hybrid DFT (HSE06) run on MgTlBiCl6 [P312], +2.4% biaxial strain in the (11-20) plane finished: calculated smallest direct gap = 4.619 eV, E_strain = 2.408 meV/atom, average in-plane stress (tensile positive) = 0.496 GPa
optPBE-vdW run on AuPdTi6 [Pm-3] finished: electronic density of states near the Fermi level (within about 0.2 eV) = 1.260 states/eV per atom
hybrid DFT (HSE06) run on quartz-type germania (remark: without LO-TO splitting) finished: highest Γ-point phonon frequency = 972 1/cm; vs measured: highest zone-centre phonon = 960 cm⁻¹ (Raman)
DFT (PBEsol) run on At5Cs2Li3 [C2/m] (remark: without LO-TO splitting) finished: highest Γ-point phonon frequency = 299 1/cm
MS-B86bl run on Ge2PbSi7 [R3m] finished: calculated Eg = 0.0 eV
DFT (PBEsol) run on BN3Zn3 [P4/mmm] (remark: without LO-TO splitting) finished: highest Γ-point phonon frequency = 1717 1/cm
PET-MAD-S 1.6+D3(BJ) (machine-learned potential) run on cyclohexaselenium (selenium) (remark: doubtful: it relaxed to a cell whose proportions differ from the given one's by over 8%) finished: mean atomic volume = 28 Å³/atom; vs measured: volume = 27.51 Å³/atom (diffraction)
DD-RSH-CAM run on AsCsLi2 [Pmmn], cell parameters taken from CsLi2Sb finished: calculated Eg = 1.3 eV
hybrid DFT (HSE06) run on O4PbSi [P222_1] finished: mass density = 4.480 g/cm^3, mean nearest-neighbor separation = 1.760 Å, lattice parameter a = 5.277 Å, unit-cell edge length b = 8.581 Å, length of lattice vector c = 4.900 Å, average distance from the Pb site to its 4 nearest neighbors = 2.032 Å
PET-OMat-S+D3(BJ) (machine-learned potential) run on SOF2 (thionyl fluoride) [P1] finished: mean atomic volume = 18 Å³/atom
r2SCAN-L run on L12 ZrRh3 [Pm-3m], +2.4% biaxial strain in the (111) plane finished: calculated Eg = 0.0 eV
DFT (PBEsol) run on CaFNSr [R3m] (remark: doubtful) finished: directional harmonic mean hole mass ⟨1/mh*⟩⁻¹ = 3.976 mₑ